Calculated properties

In3Pd2Gd (P6/mmm) by PBEsol+SOC -> D(E) averaged from about 0.2 eV below to about 0.2 eV above EF 0.763 states/eV per atom, largest local spin magnetic moment μ_spin 6.738 μB, maximum on-site orbital magnetic moment (absolute value) 0.134 μB
UAuCu4 (F-43m), +0.8% uniaxial strain along [001] by MACE-MPA-0 (machine-learned potential) (remark: not the ground state) -> average volume per atom 15.3 A^3/atom
Sn4Ir5Hf (P4/mmm) by LAK (remark: doubtful: it includes the strain energy of another functional's geometry) -> enthalpy of formation -0.11 eV/atom
TlMgO6I (P312) by r2SCAN -> incompressibility 132 GPa
ordered W0.75Mo0.25S2 (Imm2) by r2SCAN+D3(BJ) -> average volume per atom 17.9 A^3/atom
FeAg2CuO4 (P2/m), +4.5% shear strain between [010] and [001] by r2SCAN -> D(E) averaged from about 0.2 eV below to about 0.2 eV above EF 0.190 states/eV per atom, spin polarization near the Fermi level -22.00 %, largest local spin magnetic moment μ_spin 1.743 μB
Zn2NiO4 (Imma), ε_biax = -2.25% in the (010) plane, all other strains zero by PBEsol (remark: doubtful: the average over energy may be far from the value at the Fermi level itself, and can even change the other way) -> D(E) averaged from about 0.4 eV below to about 0.4 eV above EF 0.377 states/eV per atom
CuCoCa2O4 (Immm), ordered, space group Immm, 50% unlike pairs by BEEF-vdW (remark: doubtful: it includes the strain energy of another functional's geometry) -> energy relative to the ordered Cmmm structure -22.83 meV/atom
ordered PbS0.2Te0.8 (R-3m) by PBEsol -> enthalpy of formation -0.40 eV/atom
Br (I4/mmm) by MGGAC -> calculated band gap 0.00 eV
CrCuSrS3 (P21/m), ↑↓↑↓ spin order by vdW-DF2 -> total magnetic moment per atom 0.00 μB per atom
MnNiZn2 (I4/mmm), at 3 GPa by r2SCAN+rVV10 -> average volume per atom 12.3 A^3/atom
CaGdPTe (R3m) by AM05+U -> largest local spin magnetic moment μ_spin 6.901 μB
Zn5Ir6Al (Immm) by PBEsol -> frequency of the lowest Γ-point optical mode (negative values denote imaginary frequencies) 49.61 1/cm
C9H11NO3 (P1), at 1 GPa by r2SCAN+D3(BJ) (remark: without LO-TO splitting) -> highest phonon wavenumber at q = 0 (without LO–TO splitting) 3376 1/cm
CdAu6Mn (C2/m) by r2SCAN -> D(E) averaged from about 0.2 eV below to about 0.2 eV above EF 0.324 states/eV per atom, spin polarization near the Fermi level -16.57 %, largest local spin magnetic moment μ_spin 4.223 μB
Li2SrSe2 (C2/c) by PET-OMat-S (machine-learned potential) -> frequency of the lowest Γ-point optical mode (negative values denote imaginary frequencies) -62.23 1/cm
In3Ag4 (I4/mmm) by r2SCAN+rVV10 (remark: doubtful) -> D(E) averaged from about 0.2 eV below to about 0.2 eV above EF 0.262 states/eV per atom
BaCuGa3 (I4mm), +0.8% biaxial strain in the (001) plane by r2SCAN -> a-axis length 4.454 Å, lattice parameter c 10.82 Å, ρ 6.343 g/cm³, mean NN distance 2.726 Å, min. Cu–1NN distance 2.545 Å, distance from Cu to its farthest first-shell neighbor 2.625 Å
Mg2Pt9Au (P4/mmm) by HSE06 -> calculated band gap 0.00 eV
CuUCsSe3 (Cmcm), (100) biaxial strain, ε = +1% by SevenNet-l3i5 (machine-learned potential) -> energy relative to the unstrained structure 1.036 meV/atom, mean in-plane stress σ∥ (positive = tensile) 0.541 GPa
AlZn2CuTe4 (Ama2) by SevenNet-0 (machine-learned potential) -> average volume per atom 28.8 A^3/atom
Sc2CdSiO6 (R3) by MACE-MPA-0 (machine-learned potential) -> modulus of rigidity (Hill average) 74.64 GPa, modulus of elasticity (Hill average) 193.7 GPa, C11 302.5 GPa, C12 136.2 GPa, C13 85.23 GPa, C33 241.0 GPa
4H-GaSe, +2.4% [1-100] uniaxial strain by LDA -> calculated band gap 0.58 eV [experiment: GaSe (P63mc): band gap = 2.3 eV (film, 3 layers, 77 K, scanning tunnelling spectroscopy)]
Zr6AgSn (Pm-3) by r2SCAN -> ρ 7.370 g/cm³, mean NN distance 2.843 Å, a-axis length 5.587 Å, mean bond length between the Ag site and its 12 nearest neighbours 3.114 Å
Sc3RuIr2Ga3 (P-62m) by vdW-DF-cx -> calculated band gap 0.00 eV
Cu2AlInO4 (R-3m) by PBEsol (remark: doubtful) -> direction-averaged optical dielectric constant 5.627, n∞ (orientational average) 2.372
CaZn2Si2 (I4/mmm) by HSE06 -> D(E) averaged from about 0.2 eV below to about 0.2 eV above EF 0.140 states/eV per atom
ordered Mg0.25Cd0.75Po (P-43m) by PBEsol -> enthalpy of formation -0.27 eV/atom
Co2In (P63/mmc) by PET-OMat-S (machine-learned potential) -> modulus of rigidity (Hill average) 23.10 GPa, modulus of elasticity (Hill average) 65.48 GPa, C11 180.8 GPa, C12 160.1 GPa, C13 54.23 GPa, C33 288.2 GPa
Co7Mn (Fm-3m) by OFR2 -> total magnetic moment per atom 1.75 μB per atom
MoS3 (Pnma) by rev-vdW-DF2 -> average volume per atom 23.9 A^3/atom